Compound	Symmetry	Case	Functional	Remark	Mean atomic volume [Å^3/atom]	measured
NbZr2CN2	No. 156	P = 6 GPa	PET-OMat-S (machine-learned potential)	-	11.7	-
Ga2NP	No. 187	-	PBE+D3(BJ)	doubtful	17.1	-
18H-SiC	-	under biaxial strain of -1% in the (11-20) plane	Tersoff (force field)	-	9.9	unstrained SiC (R3m): volume 10.33 Å³/atom (diffraction)
TiNb3Co4	P4/mmm	-	MACE-MPA-0 (machine-learned potential)	doubtful: it relaxed to a cell whose proportions differ from the given one's by over 8%	14.1	-
ordered Ge0.5Si0.5O2	No. 9	under biaxial strain of -1% in the (100) plane	PET-MAD-S 1.6 (machine-learned potential)	-	14.5	-
PtPdNi2	I-4m2	-	EAM (force field)	-	12.8	-
TaIrO4	No. 47	-	PBEsol	-	11.2	-
In5Sb4Bi	No. 44	under biaxial strain of -0.75% in the (001) plane	PET-OMat-S (machine-learned potential)	-	37.0	-
GeSi5C5Sn	No. 6	under biaxial strain of +1% in the (001) plane	PBE+D3(BJ)	-	12.6	-
ordered ZnIn0.5Al1.5O4	No. 166	-	MACE-MPA-0 (machine-learned potential)	-	10.7	-
ZrReS4	No. 187	-	vdW-DF	-	21.8	-
B20 RuSi	-	-	PBE	-	13.3	-
NaCd	No. 59	-2.4% [100] uniaxial strain	PBEsol	-	23.8	-
CaZn5O6	No. 115	-	SevenNet-l3i5 (machine-learned potential)	-	13.2	-
MnMo3	No. 166	-	PET-OMat-S (machine-learned potential)	-	14.5	-
RbLaOSe	No. 25	-	r2SCAN	-	32.2	-
MoB2	No. 194	-	PBEsol	-	9.4	MoB2 (P6/mmm): volume 8.36 Å³/atom (diffraction)
Sr3Hf2SnO9	No. 123	-	r2SCAN	-	13.7	-
RuCuAl12	No. 38	P = 10 GPa	PET-OMat-S (machine-learned potential)	-	14.6	-
ordered Sn0.5Si1.5Ge3Pb	No. 157	under biaxial strain of -1.6% in the (0001) plane	PBEsol	-	24.9	-
K3As	No. 225	-	LDA	-	29.8	K3As (P63/mmc): volume 36.99 Å³/atom (diffraction)
Co2RuPtSi8	No. 25	-	r2SCAN	-	13.9	-
AgInFe2Te4	No. 121	under biaxial strain of +1.5% in the (001) plane	PBEsol	-	29.0	-
In6P5As	No. 21	-	PET-MAD-S 1.6 (machine-learned potential)	-	26.2	-
HfSi4C5	No. 8	-	PBE	-	11.5	-
CuAu-ordered Al0.5Ga0.5As	-	-	r2SCAN	-	22.8	-
CoS2	No. 205	-	PBEsol	-	13.1	volume 14.16 Å³/atom (295 K, diffraction)
ordered Sn0.5Ge0.5Te	No. 26	-	rev-vdW-DF2	-	30.0	-
KLaZr2O6	No. 25	-	SCAN	-	14.2	-
Cs4MnGe2O7	No. 2	-	PBE+U	-	23.6	-
sinoite (Si2N2O)	-	under biaxial strain of +1.2% in the (001) plane	PET-OMat-S (machine-learned potential)	-	12.4	unstrained Si2N2O (Cmc21): volume 11.70 Å³/atom (diffraction)
ScAg4	I4/m	at 8 GPa	PBEsol	-	16.2	ScAg4 (I4/m) at ambient pressure: volume 17.58 Å³/atom (diffraction)